Computed values

Hf<sub>2</sub>ZrMoN<sub>4</sub> (space group P3m1, no. 156), ε_[11-20] = +0.8%, uniaxial by DFT (PBEsol) -> density of states within about 0.2 eV of the Fermi energy 0.391 states/eV per atom, strain energy 0.638 meV per atom, axial stress under uniaxial loading (tensile positive) 2.720 GPa
ilmenite-type MnNiO3 (space group R-3), +0.8% biaxial strain in the (0001) plane by PBE+rVV10L+U -> net spin moment 0.20 μ_B/atom [observed: unstrained MnNiO3 (R-3): saturation moment per atom 0.088 μB (298 K, room temperature, not ground state)]
ordered Ga<sub>0.25</sub>Al<sub>0.75</sub>As (space group Amm2, no. 38) by DFT (PBEsol) -> ΔE<sub>f</sub> -0.40 eV/atom
cubic strontium hafnate (space group Pm-3m, no. 221) by PET-OMat-S (machine-learned potential) -> isotropic aggregate V<sub>P</sub> 6.305 km s⁻¹, S-wave velocity of the polycrystalline material 3.646 km s⁻¹, Debye temperature Θ<sub>D</sub> from the average sound velocity 497.9 K [observed: SrHfO3 (orthorhombic perovskite, Pnma): longitudinal speed of sound 6118 m/s (ceramic, 298 K, 91% dense, ultrasonic pulse-echo), transverse speed of sound 3531 m/s, or 3.531 km/s (ceramic, 298 K, 91% dense, ultrasonic pulse-echo), Debye temperature 490 K (ceramic, from elastic constants, 91% dense, ultrasonic pulse-echo)]
V4Co2O9F3 (space group C2) by DFT (r2SCAN) -> maximum site-projected spin moment 2.620 Bohr magnetons
Ge3Si5 (space group R3m) by WC -> theoretical bandgap 0.43 eV
cesium selenide (Cs<sub>2</sub>Se) (space group P6<sub>3</sub>/mmc, no. 194), at a pressure of 1 GPa by HSE06@PBE -> theoretical bandgap 2.92 eV
ordered Sr<sub>0.5</sub>Ca<sub>0.5</sub>ZrO<sub>3</sub> (space group P4/mmm, no. 123) by PBE+U -> electron effective mass m* 0.52 m_0
Sn<sub>4</sub>ZrGe<sub>5</sub> (space group R3m, no. 160) by DFT (r2SCAN) -> density of states within about 0.2 eV of the Fermi energy 0.198 states/eV per atom
boron phosphide (BP) (space group P6<sub>3</sub>mc, no. 186), at the lattice parameters of BAs by PBE+D3 -> one-third of the trace of the high-frequency dielectric tensor 9.208 [observed: unstrained BP (zinc-blende, F-43m): electronic permittivity 8.2]
Ga2InP2Sb (space group P3m1) by DFT (PBE) -> elastic stiffness c44 29.25 GPa, Poisson's ratio (Voigt–Reuss–Hill average) 0.255, calculated Vickers hardness (empirical relation) 5.003 GPa, isotropic aggregate V<sub>P</sub> 4.621 km s⁻¹, S-wave velocity of the polycrystalline material 2.649 km s⁻¹, Debye temperature Θ<sub>D</sub> from the average sound velocity 297.0 K
Sr<sub>2</sub>OF<sub>2</sub> (space group Cmmm, no. 65) by SevenNet-0+D3(BJ) (machine-learned potential) -> ΔE<sub>f</sub> -3.29 eV/atom
Ge5SnN8 (space group Pm) by DFT (PBE) (remark: doubtful) -> hole conductivity effective mass (directional harmonic mean) 5.601 m_0
TiSi<sub>4</sub>C<sub>5</sub> (space group R3m, no. 160), (0001) plane strained biaxially by -1% by GFN1-xTB (tight binding) -> average volume per atom 11.1 Å3/atom
HfZrO4 (space group C2/m), -1% biaxial strain in the (010) plane by DFT (PBE) -> lattice parameter a 11.84 Å, b 3.639 Å, unit-cell parameter c 6.183 Å, volumetric mass density 8.452 g/cc, average distance from each atom to its closest neighbor 2.187 Å, shortest center-to-vertex distance in the Hf coordination polyhedron 2.185 Å
ScGa<sub>2</sub>AlO<sub>6</sub> (space group R3, no. 146) by DFT (PBEsol) -> average volume per atom 9.8 Å3/atom
MnCoAs<sub>6</sub>P<sub>2</sub> (space group P-31c, no. 163) by DFT (PBE) -> maximum site-projected spin moment 0.960 Bohr magnetons
InAlO3 (space group R3) by PBE0@PBE -> theoretical bandgap 4.78 eV
ScInGa<sub>2</sub>S<sub>6</sub> (space group R3, no. 146) by SevenNet-0 (machine-learned potential) -> average volume per atom 20.3 Å3/atom
PbSiC<sub>2</sub> (space group P3m1, no. 156), 12% unlike-species pairs, P3m1 ordering by DFT (PBE) -> volumetric mass density 7.456 g/cc, average distance from each atom to its closest neighbor 2.031 Å, lattice parameter a 3.419 Å, unit-cell parameter c 22.82 Å
ilmenite-type MgSnO3 (space group R-3) by PBE+D3(BJ) -> theoretical lowest direct bandgap 2.492 eV
15R-zinc sulfide, ε_[11-20] = -2.4%, uniaxial by PET-OMat-S (machine-learned potential) -> strain energy 3.407 meV per atom, axial stress under uniaxial loading (tensile positive) -2.284 GPa
TaNiGa<sub>2</sub> (space group I4/mmm, no. 139) by DFT (r2SCAN) (remark: doubtful: it includes the strain energy of another functional's geometry) -> ΔE<sub>f</sub> 0.02 eV/atom
hexagonal lanthanum oxysulfide by DFT (PBEsol) -> static ε<sub>r</sub> 16.3
RbKO (space group P4/nmm, no. 129) by hybrid DFT (HSE06) -> theoretical bandgap 2.81 eV
Al<sub>2</sub>Ga<sub>4</sub>P<sub>3</sub>As<sub>3</sub> (space group P1, no. 1), ε_[010] = -3%, uniaxial by DFT (r2SCAN) -> average volume per atom 21.2 Å3/atom
GeTi<sub>3</sub>O<sub>8</sub> (space group P312, no. 149), ε_[0001] = -1.5%, uniaxial by DFT (r2SCAN) (remark: doubtful) -> hole conductivity effective mass (directional harmonic mean) 2.609 m_0
orthorhombic tridymite (silica) (space group C222<sub>1</sub>, no. 20), ε_[010] = +3%, uniaxial by Tersoff (force field) -> average volume per atom 15.7 Å3/atom [observed: unstrained SiO2 (C2221): volume 15.08 Å³/atom (diffraction)]
VHfS<sub>2</sub>Se<sub>2</sub>, two-dimensional structure, uniaxially strained by -1% along a shortest lattice vector by DFT (PBEsol) -> net spin moment 0.18 μ_B/atom
Na<sub>2</sub>CuClBr<sub>2</sub> (space group P3m1, no. 156) by r2SCAN+D3(BJ) -> electron effective mass m* 0.33 m_0
ScIn<sub>3</sub>O<sub>6</sub> (space group P-3m1, no. 164) by DFT (PBE) -> average volume per atom 13.6 Å3/atom
ordered AlP<sub>0.5</sub>Sb<sub>0.5</sub> (space group R3m, no. 160), ε_[0001] = -1%, uniaxial by DFT (PBE) -> hole conductivity effective mass (directional harmonic mean) 0.224 m_0, strain energy 0.909 meV per atom, axial stress under uniaxial loading (tensile positive) -1.153 GPa